{"compound": "K2Mg(CO3)2", "space_group": "R-3m", "method": "optB88-vdW", "lattice constant a [Å]": 5.178, "lattice constant c [Å]": 17.085, "observed": "a = 5.154, c = 17.288 Å (single crystal, synchrotron single-crystal XRD)"}
{"compound": "In2Te3", "space_group": "Imm2", "method": "LAK", "computed least direct gap [eV]": 0.63, "observed": "In2Te3 (F-43m): smallest direct gap = 1.14 eV (298 K)"}